[PBEsol+DMFT] Co4Pd (R-3m): largest persistent d-electron local moment in the paramagnet = 1.039 Bohr magnetons, largest instantaneous d-electron local moment = 1.704 Bohr magnetons, QP mass enhancement = 2.480
[r2SCAN meta-GGA] tetragonal Nb2Si2Ti (P4/mbm): V/N = 15.5 A^3/atom
[WC] Cu3Mg (Pm-3m), on the lattice of Cu3Ag: near-Fermi-level density of states (DOS, window half-width ≈ 0.2 eV) = 0.310 states/eV per atom
[DFT-LDA] α-Li3N, (0001) plane strained biaxially by +1%: V/N = 11.0 A^3/atom [experimental value: unstrained Li3N (P6/mmm): volume 11.36 Å³/atom (diffraction)]